DFT results

When Ba1 Gd2 Ni1 O5 [No. 71] is calculated with r²SCAN+U, the maximum magnetic moment on an individual atom is 6.86 μB, the μ$_{0M}$ is 0.00 T and the energy by which FM order is favored over the best competing order is -22 meV per magnetic atom.
We ran r²SCAN+rVV10 on CsClO$_4$·H$_2$O [No. 4] and found that its average volume per atom is 14.7 Å^3/atom.
We ran r2SCAN on low-temperature trilithium arsenate and found that its E$_f$ is -2.09 eV/atom. Measurements on Li3AsO4 (Pmn21) find a formation enthalpy of -1702 kJ/mol (298 K, Barin's thermochemical tables).
We ran r²SCANh on ordered AlAs$_{0.5}$P$_{0.5}$ [No. 122] and found that its magnetic moment is 0.00 μB/atom.
We ran r2SCAN on Ac1 Li1 Tl2 [No. 225] and found that its magnetic moment is 0.00 μB/atom.
We ran PBE on LiAl [P63/mmc] and found that its average volume per atom is 16.5 Å^3/atom.
When sodium manganese dioxide (NaMnO$_2$) [No. 14] is calculated with r²SCAN+U, the E$_f$ is -2.00 eV/atom.
When Hg2 La1 Pd1 [No. 63] is calculated with PBE, the mass per unit volume is 11.29 g/cm³, the decomposition energy (negative if stable) is -35 meV/atom, the E$_{coh}$ is 2.68 eV/atom and the Fermi-level density of states is 0.45 per eV per atom.
When Li4 Mo1 O5 [No. 2] is calculated with r2SCAN, the magnetic moment is 0.00 μB/atom.
When NaBeAlO3 [Cc] is calculated with r2SCAN, the mass per unit volume is 2.98 g/cm³, the decomposition energy (negative if stable) is 42 meV/atom and the E$_{coh}$ is 5.66 eV/atom.
We ran r2SCAN on Hf3NiCu2Ga3 [P-62m] and found that its E$_f$ is -0.53 eV/atom.
When Cl6 Os1 Pb1 [No. 148] is calculated with r²SCAN+rVV10, the E$_f$ is -0.92 eV/atom.